rankinite (tricalcium disilicate) by HSE06 => computed band gap 6.17 eV
orthorhombic TiNaRb2Cl6 (Immm) by r2SCAN+U+rVV10 => computed band gap 1.57 eV
monoclinic Cs2Br5Cl12 (C2/m) by r2SCAN+rVV10 => computed band gap 0.21 eV
monoclinic MgCuGe2O6 (C2/c) by HSE06 => computed band gap 3.58 eV
Cs2Au2Se3 (C2/c) by HSE06 => computed band gap 2.14 eV
Y3Rh2Ge3 (Cmcm) by r2SCAN => computed band gap 0.00 eV
AgMoCl6 (R-3) by HSE06 => computed band gap 0.56 eV
orthorhombic In2Ba5P6 (Pbam) by HSE06 => computed band gap 0.71 eV
monoclinic PdNiZr (C2/m) by r2SCAN => computed band gap 0.00 eV
rhombohedral Rh3Sm2Ge (R-3m) by r2SCAN (remark: 4f levels left out) => computed band gap 0.00 eV
hexagonal NiSc2As2 (P6_3/mmc) by HSE06 => computed band gap 0.00 eV
monoclinic NpSrRb2S4 (P2/m) by HSE06 => computed band gap 2.30 eV
cubic Ti4Cr3SrO12 (Im-3) by HSE06 => computed band gap 1.66 eV
SrIrO3 (P63/mmc) by r2SCAN => computed band gap 0.00 eV [experimental value: SrIrO3 (Pnma): band gap = 0 eV (a metal, no gap)]
tetragonal ZnAuIr (P4/nmm) by r2SCAN => computed band gap 0.00 eV
Tl5SbS4Cl2 (Amm2) by HSE06 => computed band gap 1.87 eV